Formula & Symmetry & System & Method & Result & measured \\
\hline
rubidium manganese bromide Rb$_{2}$MnBr$_{4}$ & I4/mmm, tetragonal & cesium-for-rubidium substitution (Cs$_{Rb}$), on 1 of 8 sublattice sites & r2SCAN meta-GGA & length of lattice vector a 5.342 Å; lattice parameter c 17.09 Å; mean dopant–neighbour distance over the 9 closest atoms 3.711 Å; volume change per atom 1.011 % & - \\
NaGaGeO$_{4}$ & I$\bar{4}$, tetragonal & sulfur-for-oxygen substitution (S$_{O}$), on 1 of 20 sublattice sites & HSE06 hybrid DFT & length of lattice vector a 5.132 Å; lattice parameter c 7.916 Å; mean dopant–neighbour distance over the 2 closest atoms 2.222 Å; volume change per atom 2.488 % & - \\
CsCl-type CoFe & - & ruthenium-for-cobalt substitution (Ru$_{Co}$), on 1 of 16 sublattice sites & DFT (PBEsol) & length of lattice vector a 2.813 Å; mean dopant–neighbour distance over the 8 closest atoms 2.480 Å; volume change per atom 1.122 % & - \\
TiPdIn & P63/mmc & - & r2SCAN meta-GGA & length of lattice vector a 4.642 Å; lattice parameter c 5.543 Å; ρ 8.640 g/cm3; mean nearest-neighbour distance 2.711 Å; smallest interatomic separation 2.680 Å & - \\
IrNi$_{5}$Zn$_{4}$ intermetallic & P4/mmm, tetragonal & - & r2SCAN meta-GGA & length of lattice vector a 2.648 Å; lattice parameter c 16.75 Å; ρ 10.57 g/cm3; mean nearest-neighbour distance 2.504 Å; smallest interatomic separation 2.488 Å & - \\
Pd$_{6}$ZnBi intermetallic & P4/mmm, tetragonal & antimony-for-bismuth substitution (Sb$_{Bi}$), on 1 of 4 sublattice sites & r2SCAN meta-GGA & length of lattice vector a 3.997 Å; lattice parameter c 7.877 Å; mean dopant–neighbour distance over the 12 closest atoms 2.831 Å; volume change per atom -0.770 % & - \\
CsCaBr3 & Cmcm & - & HSE06 hybrid DFT & length of lattice vector a 4.378 Å; unit-cell edge length b 15.21 Å; lattice parameter c 11.14 Å; ρ 3.697 g/cm3; mean nearest-neighbour distance 3.065 Å; smallest interatomic separation 2.899 Å & CsCaBr3 (Pm-3m): density = 3.72 g/cm³ (Eu2+-doped) \\
ordered Ba$_{0.5}$Sr$_{0.25}$Ca$_{0.25}$Te & P2/m, monoclinic & - & HSE06 hybrid DFT & length of lattice vector a 8.316 Å; unit-cell edge length b 4.802 Å; lattice parameter c 8.325 Å; β angle of the conventional unit cell 109.4 ° & - \\
magnesium cadmium mercury telluride MgCd$_{2}$Hg$_{4}$Te$_{7}$ & P1, triclinic & indium-for-cadmium substitution (In$_{Cd}$) (site 2 of 2), on 1 of 4 sublattice sites & r2SCAN meta-GGA & length of lattice vector a 4.675 Å; unit-cell edge length b 10.38 Å; lattice parameter c 11.36 Å; mean dopant–neighbour distance over the 4 closest atoms 2.862 Å; volume change per atom 1.314 % & - \\
Sc$_{4}$As$_{3}$Se & Pm$\bar{3}$m, cubic & bromine-for-selenium substitution (Br$_{Se}$), on 1 of 4 sublattice sites & r2SCAN meta-GGA & length of lattice vector a 5.481 Å; mean dopant–neighbour distance over the 6 closest atoms 2.840 Å; volume change per atom 0.371 % & - \\
hafnium silicide Hf$_{3}$Si$_{2}$ & P4/mbm, tetragonal & lead-for-silicon substitution (Pb$_{Si}$), on 1 of 12 sublattice sites & r2SCAN meta-GGA & length of lattice vector a 7.064 Å; lattice parameter c 3.680 Å; mean dopant–neighbour distance over the 9 closest atoms 2.862 Å; volume change per atom 2.370 % & - \\
titanium niobium gallium carbide TiNbGaC & P$\bar{6}$m2, hexagonal & tantalum-for-niobium substitution (Ta$_{Nb}$), on 1 of 8 sublattice sites & r2SCAN meta-GGA & length of lattice vector a 3.083 Å; lattice parameter c 13.54 Å; mean dopant–neighbour distance over the 3 closest atoms 2.177 Å; volume change per atom -0.129 % & - \\
HfAuZn$_{4}$ intermetallic & P6/mmm, hexagonal & - & r2SCAN meta-GGA & length of lattice vector a 4.300 Å; lattice parameter c 5.902 Å & - \\
MoAl4 & Cm & Bi substituting for Al (site 1 of 7), 2.08% Bi & r2SCAN meta-GGA & length of lattice vector a 5.265 Å; unit-cell edge length b 17.77 Å; lattice parameter c 5.215 Å; mean dopant–neighbour distance over the 13 closest atoms 2.996 Å; volume change per atom 1.170 % & - \\
calcium antimonide Ca$_{5}$Sb$_{3}$ & P6$_{3}$/mcm, hexagonal & bismuth-for-antimony substitution (Bi$_{Sb}$), on 1 of 12 sublattice sites & r2SCAN meta-GGA & length of lattice vector a 9.067 Å; lattice parameter c 6.999 Å; mean dopant–neighbour distance over the 11 closest atoms 3.489 Å; volume change per atom 0.456 % & - \\
karrooite (MgTi$_{2}$O$_{5}$) & Cmcm, orthorhombic & tungsten-for-magnesium substitution (W$_{Mg}$), on 1 of 6 sublattice sites & r2SCAN meta-GGA & length of lattice vector a 3.751 Å; unit-cell edge length b 9.748 Å; lattice parameter c 10.06 Å; mean dopant–neighbour distance over the 6 closest atoms 2.025 Å; volume change per atom 1.322 % & - \\
YCd2SbO6 & R3 & Sn substituting for Sb, 1 in 4 & r2SCAN meta-GGA & length of lattice vector a 5.601 Å; lattice parameter c 14.65 Å; mean dopant–neighbour distance over the 6 closest atoms 2.067 Å; volume change per atom 0.767 % & - \\
silver gold aluminum antimonide Ag$_{7}$AuAl$_{2}$Sb & Cm, monoclinic & - & r2SCAN meta-GGA & length of lattice vector a 14.77 Å; unit-cell edge length b 4.069 Å; lattice parameter c 6.739 Å; ρ 9.639 g/cm3; mean nearest-neighbour distance 2.770 Å; β angle of the conventional unit cell 106.4 ° & - \\
silver indium sulfide AgInS$_{2}$ & Pna2$_{1}$, orthorhombic & - & HSE06 hybrid DFT & length of lattice vector a 7.072 Å; unit-cell edge length b 8.333 Å; lattice parameter c 6.750 Å; ρ 4.789 g/cm3; mean nearest-neighbour distance 2.496 Å; smallest interatomic separation 2.467 Å & a = 6.997, b = 8.273, c = 6.694 Å (diffraction, on the paper's own axes); AgInS2 (chalcopyrite, I-42d): density = 5 g/cm³ (X-ray) \\
TeO$_{2}$ & Ima2, orthorhombic & - & DFT (PBEsol) & length of lattice vector a 6.920 Å; unit-cell edge length b 13.07 Å; lattice parameter c 4.340 Å & - \\
barium scandium copper selenide BaScCuSe$_{3}$ & P2$_{1}$/m, monoclinic & - & r2SCAN meta-GGA & length of lattice vector a 8.525 Å; unit-cell edge length b 4.050 Å; lattice parameter c 9.155 Å & - \\
yttrium scandium indium nitride YSc$_{4}$InN$_{6}$ & Pm, monoclinic & lead-for-scandium substitution (Pb$_{Sc}$) (site 2 of 4), on 1 of 16 sublattice sites & r2SCAN meta-GGA & length of lattice vector a 5.663 Å; unit-cell edge length b 3.270 Å; lattice parameter c 7.992 Å; mean dopant–neighbour distance over the 6 closest atoms 2.438 Å; volume change per atom 1.556 % & - \\
ordered Sn$_{0.375}$Si$_{0.125}$Ge$_{0.5}$ & Cm, monoclinic & - & r2SCAN meta-GGA & length of lattice vector a 7.327 Å; unit-cell edge length b 4.231 Å; lattice parameter c 27.90 Å & - \\
ordered SnS$_{1.75}$Te$_{0.25}$ & Pm, monoclinic & - & r²SCAN+D3(BJ) & length of lattice vector a 6.423 Å; unit-cell edge length b 3.721 Å; lattice parameter c 12.21 Å & - \\
Y$_{4}$Co$_{2}$Pd intermetallic & C2/m, monoclinic & - & r2SCAN meta-GGA & length of lattice vector a 8.231 Å; unit-cell edge length b 4.753 Å; lattice parameter c 8.218 Å; ρ 6.356 g/cm3; mean nearest-neighbour distance 2.879 Å; average distance d$_{avg}$ from Co to the 8 nearest atoms 2.910 Å & - \\
Cu2CrS4 & P-42m & - & r²SCAN+rVV10 & length of lattice vector a 5.207 Å; lattice parameter c 5.123 Å; ρ 3.674 g/cm3; mean nearest-neighbour distance 2.160 Å; average spacing between neighboring layers 5.123 Å & - \\
strontium tin fluoride Sr$_{2}$SnF$_{8}$ & C2/m, monoclinic & germanium-for-tin substitution (Ge$_{Sn}$), on 1 of 4 sublattice sites & HSE06 hybrid DFT & length of lattice vector a 10.12 Å; unit-cell edge length b 7.667 Å; lattice parameter c 4.737 Å; mean dopant–neighbour distance over the 6 closest atoms 1.809 Å; volume change per atom -1.553 % & - \\
ordered Sn$_{0.3125}$Ge$_{0.4375}$Si$_{0.25}$ & P3m1, trigonal & lead-for-tin substitution (Pb$_{Sn}$) (next to 3 Si and 1 Sn), on 1 of 15 sublattice sites & r2SCAN meta-GGA & length of lattice vector a 4.165 Å; lattice parameter c 27.48 Å; mean dopant–neighbour distance over the 4 closest atoms 2.683 Å; volume change per atom 0.387 % & - \\
B8 AlP & - & boron-for-aluminum substitution (B$_{Al}$), on 1 of 18 sublattice sites & r2SCAN meta-GGA & length of lattice vector a 3.602 Å; lattice parameter c 5.716 Å; mean dopant–neighbour distance over the 6 closest atoms 2.361 Å; volume change per atom 0.506 % & - \\
Li$_{3}$Tl intermetallic & Fm$\bar{3}$m, cubic & - & r2SCAN meta-GGA & length of lattice vector a 6.641 Å & a = 6.671 Å (Fe3Al type (D0_3)) \\
Ca3AsP2 & P-62m & - & r2SCAN meta-GGA & length of lattice vector a 7.722 Å; lattice parameter c 5.787 Å & - \\
ordered ZrCuSiAs$_{0.5}$P$_{0.5}$ & P4mm, tetragonal & - & DFT (PBEsol) & length of lattice vector a 3.598 Å; lattice parameter c 9.435 Å & - \\